Calculated properties

LaY$_{3}$Co$_{4}$ [Imm2]; PBEsol; energy of mixing from LaCo and YCo in the P63/mmc structure: 3.822 meV/atom; Poisson's ratio (Hill average): 0.334; longitudinal speed of sound in a polycrystal: 4.420 km/s; transverse speed of sound in a polycrystal: 2.206 km/s; elastic Debye temperature: 270.9 K
B4P2BiSb [P-4m2]; HSE06; lowest optical phonon at the zone centre (negative if imaginary): 94.11 cm⁻¹
MgCd$_{2}$HgSeTe$_{3}$ [Cm]; r2SCAN; density: 5.680 g/cm³; mean distance to the nearest neighbour: 2.735 Å; lattice constant a: 16.83 Å; lattice constant b: 4.563 Å; lattice constant c: 7.841 Å; β of the conventional cell: 117.8 °
PdPt$_{3}$ [I4/mmm]; HSE06; density of states within about 0.2 eV of the Fermi level: 1.155 states/eV per atom; mean Fermi velocity: 3.716 10⁵ m/s
GaAl$_{2}$N$_{3}$ [I$\bar{4}$m2], (001)-plane biaxial strain: -2%; PBEsol; energy relative to the unstrained cell: 7.682 meV/atom; mean in-plane stress, positive in tension: -5.785 GPa
Fe$_{3}$Co$_{2}$Pd [P2/m]; SCAN+rVV10; net moment: 2.1 μB per atom
BaPdSnSi$_{2}$ [I4mm]; PET-OMAD-S (machine-learned potential); elastic constant C44: 41.60 GPa; Poisson's ratio (Hill average): 0.296; longitudinal speed of sound in a polycrystal: 4.347 km/s; transverse speed of sound in a polycrystal: 2.341 km/s; elastic Debye temperature: 278.3 K
La$_{3}$CdAl$_{3}$Ge$_{2}$ [P$\bar{6}$2m]; PET-MAD-S 1.6 (machine-learned potential); energy of formation: -0.6 eV per atom
VMo$_{2}$ [P$\bar{3}$m1]; HSE06 (remark: doubtful: it includes the strain energy of another functional's geometry); energy of formation: -0.1 eV per atom
V$_{4}$CrMn [P4/mmm]; LDA; density of states within about 0.2 eV of the Fermi level: 0.799 states/eV per atom
Zn2GeSeS3 [Cm]; r2SCAN+SOC; calculated band gap: 2.6 eV
RbZnI$_{3}$ [Cmc2$_{1}$]; r2SCAN; energy of formation: -1.3 eV per atom
Mg4RhAg [P4/mmm]; PET-OMAD-S (machine-learned potential) (remark: without LO-TO splitting); top optical phonon: 333 cm⁻¹
BaCa3Pd [Pm-3m]; PET-OMat-S (machine-learned potential); lowest optical phonon at the zone centre (negative if imaginary): 46.54 cm⁻¹
B6Ge [R-3m]; rev-vdW-DF2; density of states within about 0.4 eV of the Fermi level: 0.138 states/eV per atom
Sr$_{2}$CuInO$_{3}$Se [P4/nmm], at the lattice parameters of Sr$_{2}$CuInO$_{3}$S; evGW0@r2SCAN; calculated band gap: 1.9 eV [observed: unstrained Sr2CuInO3Se (P4/nmm): band gap 1.88 eV (powder, diffuse reflectance)]